formula	symmetry	case	method	remark	E_vac − EF [eV]	expt.
NbNi2Al	P6_3/mmc, hexagonal	(10-10) surface, 10.4 Å thick	DFT-PBEsol	-	4.17	-
MgHf5N6	C2/m, monoclinic	(010) surface, 4.7 Å thick	DFT-r2SCAN	-	3.62	-
Ba2TaS2Se2	I4/mmm, tetragonal	(100) surface, 9.5 Å thick	DFT-HSE06	doubtful	3.09	-
RhSbS3	-	Ni replacing Rh in a sheet, on 1 of 8 sublattice sites	DFT (LDA)	-	5.24	-
La2Cu6P3	P-62m, hexagonal	(10-10) surface, 12.4 Å thick	DFT (LDA)	-	3.07	-
Y6N5F	-	(010) film, ~10 Å thick ({110} of the parent cubic lattice), outermost Y replaced by In	DFT-r2SCAN	-	4.32	-
Sc3RuAl3Sn2	P-62m, hexagonal	(10-10) surface, 18.0 Å thick	r2SCAN+rVV10	-	3.68	-
Hf3CoGe2	Pnma, orthorhombic	(100) surface, 5.3 Å thick	DFT-HSE06	-	4.19	-
Ti3CoSi2	Pnnm, orthorhombic	(001) surface, 11.2 Å thick	AM05	-	3.62	-
WIr	P4/mmm	(110) surface, 11.7 Å film	GAM	-	4.56	-
Co3Cu	-	(11-20) film, ~7 Å thick ({110} of the parent cubic lattice), outermost Cu replaced by Pd	DFT-r2SCAN	-	4.49	-
As3Se4	-	sheet	DFT-HSE06	-	4.44	-
SrPt4Ga2	P4_2/mnm, tetragonal	(001) surface, 10.0 Å thick	optB88-vdW	-	4.04	-
Hf4ZrC5	I4/m	(001) surface, 9.2 Å film	HISS	doubtful	4.10	-
Y2Cr2C3	C2/m, monoclinic	(010) surface, 6.7 Å thick	DFT-r2SCAN	-	3.53	-
Sc3SiTe2	C2/m, monoclinic	(010) surface, 6.0 Å thick	r2SCAN+SOC	-	3.72	-
LaPtPdIn	-	(10-10) film, ~8 Å thick, outermost La replaced by Lu	rev-vdW-DF2	-	4.05	-
Zr3Nb2N5	C2/m, monoclinic	(100) surface, 13.8 Å thick	WC	-	4.21	-
D024 TiPt3	-	(0001) surface, 15.7 Å thick	HSEsol	-	5.44	TiPt3 (Pm-3m): work function = 5.02 eV (single crystal, (111) face, ultraviolet photoelectron spectroscopy)
Ta4Ru3Al	P4/mmm, tetragonal	(110) surface, 8.5 Å thick	r2SCAN+D3(BJ)-ATM	-	4.47	-
In4Sn5	C2/m	(010) surface, 9.6 Å film	DFT-PBEsol	-	4.03	-
VNi2Te3	P2_1/m, monoclinic	sheet, 1-layer-thick film	HSE03	-	4.79	-
PdAu2Cu2Zn2	C2/m, monoclinic	(001) surface, 6.3 Å thick	optB88-vdW	-	4.76	-
Ca2MgRh3	-	(10-10) film, ~10 Å thick, indexed on the ordered crystal's axes, outermost Ca replaced by Sr	DFT-HSE06	-	2.52	-
Pd2AuSn4	R-3m, rhombohedral	(10-11) surface, 3.7 Å thick	vdW-DF-cx	-	4.39	-
BaRh2Sb	R-3m	(10-10) surface, 7.8 Å film	DFT-PBEsol	-	3.20	-
Pd2ZnIn2	-	(100) film, ~10 Å thick, indexed on the ordered crystal's axes, outermost In replaced by Sn	DFT-PBEsol	-	4.65	-
GdRuSi	P4/nmm	(100) surface, 4.2 Å film	DFT-r2SCAN	-	3.54	-
Sr2MgNiIn6	P-3m1	(10-10) surface, 17.9 Å film	DFT-PBEsol	-	3.52	-
WCu4Al3	-	(110) film, ~8 Å thick, outermost Al replaced by Ta	DFT-HSE06	-	4.16	-
Fe6Co	R-3m, rhombohedral	(0001) surface, 11.3 Å thick	BEEF-vdW	-	4.28	-
CrNbCN	R3m, rhombohedral	(11-20) surface, 7.6 Å thick	HSE12s	doubtful	3.64	-